Computed values

SrBeF4 [I41/amd] by r²SCAN => volume 13.7 Å³ per atom
Si3ON3H [Cc] by r²SCAN => volume 12.3 Å³ per atom
Sc3Ir3BeSi2 [P-62m] by r²SCAN => volume 15.0 Å³ per atom
FeNiAs4 [P2/m] by r²SCAN => volume 15.7 Å³ per atom
NiO [R3m] by r2SCAN+U => volume 9.2 Å³ per atom [experiment: NiO (Fm-3m): volume 9.11 Å³/atom (diffraction)]
CaRu2B2 [I4/mmm], spin-unpolarized by r²SCAN => volume 15.5 Å³ per atom
NaUS2 [R-3m] by PBE => volume 22.9 Å³ per atom
NiCl2 [Pnnm] by r2SCAN+U+rVV10 => volume 18.9 Å³ per atom [experiment: NiCl2 (R-3m): volume 20.31 Å³/atom (diffraction)]